compound  system  theory  remark  calculated widest gap near the Fermi level [eV]  expt.
scheelite-type BaMoO4  Au dopant on a Mo site, 1 in 4  HSE06  doubtful  1.793  undoped BaMoO4 (I41/a): band gap = 4.43 eV (Urbach fit of absorption edge)